DFT results

ScNb2Mn3 (P4/mmm) was studied in DFT (PBEsol), where its lowest zone-center optical phonon frequency (negative if imaginary) equals 84.07 cm^-1.
SnZn3Se2Te2 (Amm2) was studied in r2SCAN meta-GGA, where its lowest zone-center optical phonon frequency (negative if imaginary) equals 32.97 cm^-1, its mean clamped-ion dielectric constant equals 9.604 and its n_avg (long-wavelength limit, mean over directions) equals 3.099.
Within r2SCAN meta-GGA, In2AlBAs4 (Amm2) (+0.75% isotropic strain within the (001) plane) is found to have a lattice parameter a of 4.021 Å, a b lattice parameter of 8.035 Å, a cell length c of 11.48 Å, a density of 5.077 g cm⁻³, a mean distance to the closest neighbouring atom of 2.338 Å and a distance from boron to the closest atom in its first coordination shell of 2.153 Å.
Within DFT-LDA, TaW2 (Cmme) is found to have a mean density of states in a window of roughly ±0.2 eV centred on EF of 0.509 states/eV per atom.
YAgTeSe (Cmm2) was studied in MACE-MPA-0 (machine-learned potential), where its mean atomic volume equals 27.4 Å^3/atom.
Within DD-r2SCANH, Cs2MoOF5 (I4mm) is found to have a net magnetic moment μ of 0.11 μB/atom.
Within r2SCAN meta-GGA, TaIr5 (P2/m) is found to have a lattice parameter a of 3.885 Å, a b lattice parameter of 3.892 Å, a cell length c of 6.133 Å, a density of 21.56 g cm⁻³, a mean distance to the closest neighbouring atom of 2.711 Å and a mean Ta–neighbor distance (12 nearest neighbors) of 2.740 Å.
MnRhPtZn (F-43m) was studied in r2SCAN meta-GGA, where its calculated Eg equals 0.00 eV.
Y2TeSe (R3m) ([11-20] axis strained by +1.5%, remaining dimensions unchanged) was studied in HSE06 hybrid DFT, where its mean density of states in a window of roughly ±0.2 eV centred on EF equals 0.105 states/eV per atom, its strain energy per atom equals 2.146 meV per atom and its uniaxial stress (tension positive) equals 1.718 GPa.
Pd2Ni (I4/mmm) (under uniaxial strain of +3% in the [001] direction) was studied in DFT (PBEsol) (remark: without LO-TO splitting), where its highest phonon wavenumber at q = 0 (without LO–TO splitting) equals 235 cm^-1.
Li2ClI (I-42d) (+3% biaxial strain in the (001) plane) was studied in DFT-LDA, where its mean atomic volume equals 25.0 Å^3/atom.
Sr2MgWO6 (P-1) was studied in DFT (PBEsol) (remark: without LO-TO splitting), where its highest phonon wavenumber at q = 0 (without LO–TO splitting) equals 836 cm^-1. Experimentally, Sr2MgWO6 (I4/m) has a highest zone-centre phonon of 857 cm⁻¹ (powder, Raman).
Ru2Ir2Co (Immm) was studied in PET-OMat-S (machine-learned potential), where its K0 equals 277 GPa.
Within DFT (PBEsol), TaMo6 (R-3m) is found to have a mean atomic volume of 15.6 Å^3/atom.
Within rev-vdW-DF2, K2PbSeTe (P21/m) (remark: doubtful: it includes the strain energy of another functional's geometry) is found to have an E_f of -0.82 eV per atom.
Within HSE06 hybrid DFT, Ba2TiS2Se2 (I4/mmm) (in the Ba2HfS2Se2 lattice) is found to have a calculated Eg (direct) of 0.689 eV.
MgHgS2 (P3m1) (under uniaxial strain of +1.5% in the [1-100] direction) was studied in DFT (PBEsol), where its mean atomic volume equals 24.0 Å^3/atom.
Within DFT (PBEsol), CdZnSeTe (P3m1) is found to have a mean atomic volume of 28.0 Å^3/atom.
Within r2SCAN+D4, CaHOF (R3m) (ε_biax = +1.6% in the (0001) plane, all other strains zero) (remark: without LO-TO splitting) is found to have a highest phonon wavenumber at q = 0 (without LO–TO splitting) of 3665 cm^-1.
Within r2SCAN+D3(BJ), GeSn2S5Se (P3m1) is found to have a density of 4.512 g cm⁻³, a mean distance to the closest neighbouring atom of 2.537 Å, a lattice parameter a of 3.608 Å, a cell length c of 17.93 Å and a Ge-site bond length averaged over the 6 nearest neighbours of 2.514 Å.
SrSnO3 (R-3) was studied in DFT (PBEsol), where its K0 equals 118 GPa.
Sn3SiGe4 (R3m) was studied in PET-OMAD-S (machine-learned potential), where its lowest zone-center optical phonon frequency (negative if imaginary) equals 21.33 cm^-1.
Within DFT (PBEsol), MgHg3Se4 (P-43m) is found to have a K0 of 50 GPa.
AlB2-type ScZn2 was studied in r2SCAN meta-GGA, where its mean density of states in a window of roughly ±0.4 eV centred on EF equals 0.616 states/eV per atom, its direction-averaged Drude plasma frequency equals 5.663 eV, its ωp (basal plane) equals 4.872 eV, its ωp ∥ c equals 6.981 eV, its ⟨ρλ⟩ (orientational average) equals 9.948 10⁻¹⁶ Ω m² and its in-plane ρλ product equals 12.98 10⁻¹⁶ Ω m².